In the lab, BiTaO4 (Pnna) shows a volume of 13.72 Å³/atom (diffraction). When bismuth tantalate [P4̄m2] is calculated with PET-OMat-S (machine-learned potential), the volume is 13 Å³/atom. Experimentally, unstrained MgCo6Ge6 (P6/mmm) has a volume of 13.27 Å³/atom (diffraction). When MgCo₆Ge₆ [P6/mmm] (+3.6% uniaxial strain along [11-20]) is calculated with DFT (r2SCAN), the volume is 13 Å³/atom. We ran PET-OMat-S (machine-learned potential) on orthorhombic lutetium chromite (+1% biaxial strain in the (001) plane) (remark: not the ground state) and found that its volume is 11 Å³/atom. When YScBN₃ [P3m1] is calculated with DFT (PBEsol), the volume is 10 Å³/atom. We ran DFT (PBEsol) on LaMnAu2 [P4/mmm] and found that its volume is 20 Å³/atom. In experiments on SnO2 (P42/mnm), the volume is 11.97 Å³/atom (diffraction). We ran PET-OMAD-S (machine-learned potential) on tin dioxide [Fd3̄m] and found that its volume is 29 Å³/atom. We ran DFT (PBEsol) on Heusler Co2FeGe [Fm-3m] and found that its volume is 11 Å³/atom. When Ba2BiTaO6 [I4/m] is calculated with SevenNet-l3i5 (machine-learned potential), the volume is 16 Å³/atom. In experiments on In2O3 (R-3c), the volume is 12.61 Å³/atom (diffraction). We ran MACE-MPA-0 (machine-learned potential) on indium oxide [Pnma] and found that its volume is 12 Å³/atom. When Ti₆GaBSb [P6̄] (at 4 GPa) is calculated with SevenNet-0 (machine-learned potential), the volume is 16 Å³/atom. When Fe3Li3Se4 [Cm] (-1.5% biaxial strain in the (001) plane) is calculated with SevenNet-l3i5 (machine-learned potential) (remark: doubtful: it relaxed to a cell whose proportions differ from the given one's by over 8%), the volume is 19 Å³/atom. We ran DFT (r2SCAN) on NaZn₂Ge₂ [I4/mmm] and found that its volume is 19 Å³/atom. When MgCuPCl [P4/mmm] is calculated with PET-OMat-S (machine-learned potential), the volume is 18 Å³/atom. When CuMn2BiSe4 [Cm] is calculated with DFT (PBEsol), the volume is 24 Å³/atom. We ran PBE+U on GdCoPd₁₂ [Fm3̄c] and found that its volume is 17 Å³/atom. We ran DFT (LDA) on TaSbSe5 [Cmmm] (at 20 GPa) and found that its volume is 24 Å³/atom.